Calculated properties

Task: estimate the PBE+D4 result for Hg2SSe (P-4m2, No. 115) (remark: doubtful).
Answer: elastic stiffness constant C44 12.82 GPa, isotropic Poisson ratio (VRH) 0.410, aggregate compressional wave velocity VP 2.910 km/s, transverse sound velocity vt of the polycrystalline aggregate 1.136 km/s and ΘD (elastic) 126.3 K

Q: What does RPBE give for cubic BaZrO3 (Pm-3m)?
A: The volume per atom is 15.5 Å³ per atom.
When it is measured, the volume is 14.73 Å³/atom (diffraction).

Task: estimate the PBE+D3(BJ) result for ZrCl4 (P2/c).
Answer: static k value 6.1

Q: What does MACE-MPA-0 (machine-learned potential) give for VCu2Sn (Ama2, No. 40)?
A: The E_form is 0.07 eV per atom.

Q: What does PBEsol give for InGaSb2 (P3m1, No. 156)?
A: The lowest zone-centre optic mode frequency (negative when imaginary) is 31.15 cm-1.

Q: What does SCAN give for wurtzite SiGe (+1.5% biaxial strain parallel to (0001))?
A: The hole effective mass (harmonic mean over directions) is 0.178 m_e, the strain-induced change in total energy is 5.579 meV/atom and the half-trace of the in-plane stress tensor (compression negative) is 3.015 GPa.

Q: What does MACE-MPA-0 (machine-learned potential) give for Sn2HfRuO6 (I4/m, No. 87)?
A: The lowest zone-centre optic mode frequency (negative when imaginary) is -79.35 cm-1.

Task: estimate the LAK result for MgLi6Zn (P4/mmm, No. 123) (in the unit cell of MgAg6Zn).
Answer: theoretical bandgap 0.00 eV